Simulation summary

## Ba2Ca2LiZn in No. 38
DFT-PBEsol results
mean atomic volume: 38.1 A^3/atom

## Ga5Al2P3Sb4 in No. 160, +1% biaxial strain in the (0001) plane
MACE-MPA-0 (machine-learned potential) results
mean atomic volume: 26.1 A^3/atom

## zirconium dodecaboride (ZrB12) in No. 225
r2SCAN+D3(BJ) results
mean atomic volume: 7.7 A^3/atom
experiment: volume 7.81 Å³/atom (140 K, diffraction)

## AuAsTe in No. 15
DFT-PBEsol results
remark: doubtful: it relaxed to a cell whose proportions differ from the given one's by over 8%
mean atomic volume: 23.7 A^3/atom

## V2FeCo3 in C2
PET-OMat-S (machine-learned potential) results
mean atomic volume: 11.5 A^3/atom

## FePt3Ni8 in No. 10
PET-OMat-S (machine-learned potential) results
mean atomic volume: 12.2 A^3/atom

## CuZr in No. 63
PET-MAD-S 1.6 (machine-learned potential) results
mean atomic volume: 17.5 A^3/atom

## Rh2Ir4In7Sn in Pm
DFT-PBEsol results
mean atomic volume: 20.2 A^3/atom

## LiLa2FeO6 in R-3
DFT (r2SCAN) results
remark: not the ground state
mean atomic volume: 11.2 A^3/atom

## In4Ga2Te3Se3 in No. 156, -2.4% biaxial strain in the (0001) plane
HSE06+D3 results
mean atomic volume: 30.4 A^3/atom

## Sr3PbSn2O9 in No. 164, at 4 GPa
hybrid DFT (HSE06) results
mean atomic volume: 13.5 A^3/atom

## TaAgCu in No. 129, -1% uniaxial strain along [100]
DFT (r2SCAN) results
mean atomic volume: 15.7 A^3/atom